formula & space group & case & functional & remark & result & lab value \\
\hline
LiBeN & P21/c & - & G0W0 with the Bethe-Salpeter equation (from r2SCAN) & estimated for the indirect exciton, with the direct one at 4.62 eV & calculated optical bandgap at the G0W0/BSE level 4.34 eV & - \\
Ti3Ru & Immm & - & anisotropic Eliashberg theory in r2SCAN & - & r2SCAN superconducting critical temperature from the anisotropic Eliashberg equations with any spin–orbit coupling (SOC) correction applied 7.6 K & - \\
LiAg$_{3}$O$_{4}$ & No. 65 & - & r²SCAN & - & cell volume per atom 13 Å3/atom & - \\
La$_{6}$UO$_{12}$ & No. 148 & - & strained cells' levels (r2SCAN, without spin-orbit coupling) & - & CBM deformation potential E$_{def}$ 1.6 eV & - \\
La2MgTiO6 & P21/c & - & AMSET without the carriers' screening of phonons (r2SCAN's bands fitted to HSE06's, with spin-orbit coupling) & - & AMSET-calculated hole mobility μ$_{h}$ at 300 K 9 cm²/Vs; AMSET power factor S²σ at optimal hole doping at 300 K 4.0 μW/(cm K²); p-type Seebeck coefficient S (10¹⁹ cm⁻³, 300 K, AMSET) 374 uV/K; ZT_max (p-type, T = 300 K, κ$_{ph}$ assumed) 0.11; AMSET hole mobility along the second-best axis at 300 K 6 cm²/Vs; inverse hole lifetime due to polar phonons in the impurity-free crystal at 300 K 85.9 per ps & - \\
PdGa2 & Fm-3m & (210) surface & r²SCAN & perhaps lowered by a distortion & surface energy 1.0 J m⁻² & - \\
B2 ScPt (110) & - & - & GGA-PBEsol & - & surface energy 1.3 J m⁻² & - \\
PdGe$_{2}$ & No. 58 & - & r2SCAN+rVV10, from the optical spectrum & - & free-carrier plasma energy 5.29 eV & - \\
platinum manganese (MnPt) & No. 123 & - & r²SCAN & - & cell volume per atom 15 Å3/atom & volume = 14.66 Å³/atom (diffraction) \\
LuRu$_{6}$P$_{4}$ (20$\bar{2}$1) & No. 187 & - & r²SCAN & - & surface energy 2.0 J m⁻² & - \\
BiMg2InN4 & Pmn21 & - & HSE & - & lattice thermal conductivity κ$_{a}$ at 300 K (Boltzmann transport, HSE06 hybrid functional) 58.66 W/(m·K); BTE-calculated LTC along the b axis at 300 K using HSE06 34.66 W/(m·K); κ$_{L}$ along c at 300 K (HSE06, phonon BTE) 41.41 W/(m·K); phonon mean free path at 50% cumulative lattice thermal conductivity at 300 K (BTE, HSE06) 306.0 nm; HSE06-BTE average κ$_{lat}$ at 300 K with no isotope scattering 45.83 W/(m·K); proportion of heat-carrying phonon scattering due to 4-phonon interactions at 300 K (Peierls-Boltzmann equation, HSE06 hybrid functional) 4.0 % & - \\
ordered Hg$_{0.25}$Zn$_{0.75}$Te & No. 31 & - & r²SCAN & - & EPC constant λ at a p-type doping level of 0.1 holes/atom (r2SCAN) 0.25; r2SCAN ω$_{ln}$ for hole doping of 0.1 per atom 7.6 meV; anisotropic T$_{c}$ at a doping of 0.1 holes per atom (r2SCAN) 0.0 K; superconducting T$_{c}$ at 0.1 holes/atom (r2SCAN) 0.0 K & - \\
LiNbO3-type FeInO3 & R3c & - & HSE & - & calculated direct gap E$_{g}$^dir 3.77 eV; calculated E$_{g}$ (with SOC) 3.62 eV & - \\
RbCuO$_{2}$ & No. 63 & - & r²SCAN & - & calculated direct gap E$_{g}$^dir 1.70 eV & - \\
La$_{3}$InTe$_{6}$ & No. 58 & - & r2SCAN+rVV10 & - & formation energy per atom -1.5 eV per atom & - \\
CaSi$_{6}$N$_{8}$ & No. 44 & - & r²SCAN & - & cell volume per atom 12 Å3/atom & - \\
HfNb$_{5}$ (131) & No. 65 & - & r²SCAN & - & electron work function 4.5 eV & - \\
BaGa$_{2}$As$_{2}$O$_{7}$ & No. 155 & - & r²SCAN & - & mass per unit volume 4.31 g/cm3; decomposition energy (negative if stable) 0 meV per atom; cohesive energy 4.80 eV per atom & - \\
Sc$_{3}$TaN$_{4}$ & No. 166 & - & r²SCAN & - & cell volume per atom 11 Å3/atom & - \\
pyrochlore Mn$_{2}$In$_{2}$O$_{7}$ & - & - & r2SCAN+U & - & mass per unit volume 6.50 g/cm3; decomposition energy (negative if stable) -26 meV per atom & - \\
EuGaSn & P63/mmc & - & r²SCAN & - & incompressibility 47 GPa & - \\
Hf$_{2}$Sb$_{3}$Te & No. 8 & - & r2SCAN, intrinsic part, bands filled at 300 K & - & unconventional spin Hall conductivity (r²SCAN, spin polarisation along the spin flow) 180 ħ/e S/cm; intrinsic spin Hall conductivity calculated with r²SCAN -31 ħ/e S/cm & - \\
BaTbCuO2(BO3) & P4bm & - & r2SCAN+U & without scattering by spins & lattice thermal conductivity along the a axis at 300 K from the Boltzmann transport equation with r2SCAN+U 4.33 W/(m·K); lattice thermal conductivity along the b axis at 300 K (BTE, r2SCAN+U) 4.33 W/(m·K); phonon thermal conductivity in the c direction at 300 K from the BTE with r2SCAN+U force constants 1.86 W/(m·K); maximum directional κ$_{L}$ at 300 K from the r2SCAN+U phonon Boltzmann transport equation 4.33 W/(m·K); orientation-averaged κ$_{ph}$ at 300 K with all elements monoisotopic (Boltzmann transport, r2SCAN with a Hubbard U correction) 3.55 W/(m·K) & - \\
ordered Mg$_{0.5}$Zn$_{0.5}$S & No. 115 & - & DD-r2SCANH with spin-orbit coupling & - & offset of the lowest direct gap above the band gap computed with DD-r²SCANH 0.00 eV & - \\
Sm$_{2}$Mo$_{2}$C$_{3}$ (101) & No. 12 & - & r²SCAN & - & electron work function 3.3 eV & - \\
lanthanum copper oxytelluride (LaCuOTe) & No. 129 & - & HSE06 with spin-orbit coupling where it matters, averaged at 300 K, over all directions & - & average hole effective mass (HSE06) 0.48 m₀ & - \\
Cu$_{2}$CdSiS$_{4}$ & No. 121 & - & r2SCAN, of the electrons alone, at long wavelengths & - & optical birefringence 0.002; real part of the refractive index 2.607 & - \\
Sc2Rh12P7 & P-6 & - & r²SCAN & - & magnetic moment per atom 0.0 μB per atom & - \\
layered hexagonal MgMoN$_{2}$ & - & - & PBEsol, with the gap widened to HSE06's & - & optical dielectric constant ε$_{∞}$ with the gap opened to match HSE06 10.6; total (electronic + ionic) dielectric constant with the gap shifted to that of HSE06 14.9 & - \\
TlAlF4 & C2/c & - & PBE0 & - & high-frequency dielectric constant 2.62; frequency of the lowest Γ-point optical mode 16 cm⁻¹; max. Gamma-point phonon frequency (incl. LO/TO splitting) 763 cm⁻¹ & - \\
RbIn$_{3}$S$_{5}$ & No. 10 & - & r2SCAN+rVV10 & - & mass per unit volume 4.44 g/cm3; decomposition energy (negative if stable) -7 meV per atom; cohesive energy 3.66 eV per atom & - \\
La$_{2}$Au$_{3}$In$_{5}$ & No. 36 & - & GGA-PBEsol & - & ω$_{ln}$ 7.6 meV; clean-limit London penetration depth 77 nm; clean-limit coherence length 1145 nm; twice the first moment of the Eliashberg function α²F(ω) 45 meV² & - \\